Calculated properties

We ran DFT-r2SCAN on V₂TiSrO₈ in C2/c, No. 15 (treated as non-magnetic) and found that its formation energy is -2.98 eV/atom.
We ran DFT-r2SCAN on Sc2Hf3O3 in P63/mmc and found that its formation energy is -2.22 eV/atom.
When Ge₂TeSe in R3m, No. 160 is calculated with HSEsol, the formation energy is -0.12 eV/atom.
When Ti13Mo6N21 in P-31m is calculated with DFT-r2SCAN, the formation energy is -1.42 eV/atom.
We ran r2SCAN+U on V₈Ni₈Sr₂Ba₂O₃₁F in P1, No. 1 and found that its formation energy is -2.30 eV/atom.
We ran r2SCAN+rVV10 on MoNbO₄ in P2₁, No. 4 and found that its formation energy is -2.49 eV/atom.
We ran DFT-r2SCAN on Ti₄ON in I4₁md, No. 109 and found that its formation energy is -1.70 eV/atom.
We ran r2SCAN+rVV10 on Sn₃Al₂Cd₃As₈ in I4̄3m, No. 217 and found that its formation energy is -0.23 eV/atom.
We ran DFT-r2SCAN on HfMoSi2N5 in R3m and found that its formation energy is -1.07 eV/atom.
When Co₄HfSi₂ in P4₂/mnm, No. 136 is calculated with DFT-r2SCAN, the formation energy is -0.45 eV/atom.
We ran DFT-r2SCAN on Ni₆Zr₃Si₂ in Im3̄m, No. 229 and found that its formation energy is -0.70 eV/atom.
We ran HSE06+D3 on AlCdMgAgTe₄ in I4̄, No. 82 and found that its formation energy is -0.54 eV/atom.
When Be₂NiCo in Fm3̄m, No. 225 is calculated with DFT-r2SCAN, the formation energy is -0.35 eV/atom.
We ran DFT-r2SCAN on Ti₃CN₂ in Immm, No. 71 and found that its formation energy is -1.66 eV/atom.
We ran DFT-r2SCAN on Zr₁₆PbC₈BiTe₆ in Amm2, No. 38 and found that its formation energy is -0.96 eV/atom.
As measured, MoO3 (Pnma) has a formation enthalpy of -755.3 kJ/mol (298 K). When MoO3 in Pc is calculated with r2SCAN+U, the formation energy is -1.88 eV/atom.
We ran r2SCAN+D4 on Hf₃ScCuGe₄Se₁₂ in R3m, No. 160 and found that its formation energy is -0.98 eV/atom.
We ran r2SCAN+rVV10 on Al₂Be₃MgAg₂Te₈ in P1, No. 1 and found that its formation energy is -0.47 eV/atom.
When Al₂TeSe₂ in Cc, No. 9 is calculated with r2SCAN+rVV10, the formation energy is -0.81 eV/atom.
When HgTi in P4/nmm, No. 129 (treated as non-magnetic) is calculated with DFT-r2SCAN, the formation energy is -0.04 eV/atom.
When Zr₃₆O₃₇ in Amm2, No. 38 is calculated with DFT-r2SCAN, the formation energy is -2.93 eV/atom.
We ran r2SCAN+rVV10 on GaZnCuPt in F4̄3m, No. 216 and found that its formation energy is -0.38 eV/atom.
When DyOCl (P4/nmm) is measured, the formation enthalpy is -986.2 kJ/mol (powder, average of published experimental values). We ran DFT-r2SCAN on DyOCl in R3̄m, No. 166 and found that its formation energy is -3.48 eV/atom.
When AuRhLaSi in Cmcm, No. 63 is calculated with DFT-PBEsol, the formation energy is -1.01 eV/atom.
When LiSbO₃ in C2/m, No. 12 is calculated with DFT-r2SCAN, the formation energy is -1.84 eV/atom.
When Sc₄AsS₄ in R3̄m, No. 166 is calculated with r2SCAN+rVV10, the formation energy is -2.03 eV/atom.
We ran r2SCAN+rVV10 on ZrZnNa₂Se₄ in Cm, No. 8 and found that its formation energy is -1.29 eV/atom.
When GeSb₂Se₄ in R3m, No. 160 is calculated with r2SCAN+rVV10, the formation energy is -0.23 eV/atom.
We ran r2SCAN+rVV10 on Ga₃InN₄ in Cm, No. 8 and found that its formation energy is -0.52 eV/atom.
Measurements on Ag2CO3 (P21/m) find a formation enthalpy of -505.8 kJ/mol (powder, 298 K, standard thermochemical value). When Ag2CO3 in P21/m is calculated with DFT-r2SCAN, the formation energy is -0.85 eV/atom.
When Ca2MgMoO6 in P21/c is calculated with DFT-r2SCAN, the formation energy is -2.89 eV/atom.
When normal spinel SnMg₂O₄ is calculated with DFT-r2SCAN, the formation energy is -2.49 eV/atom.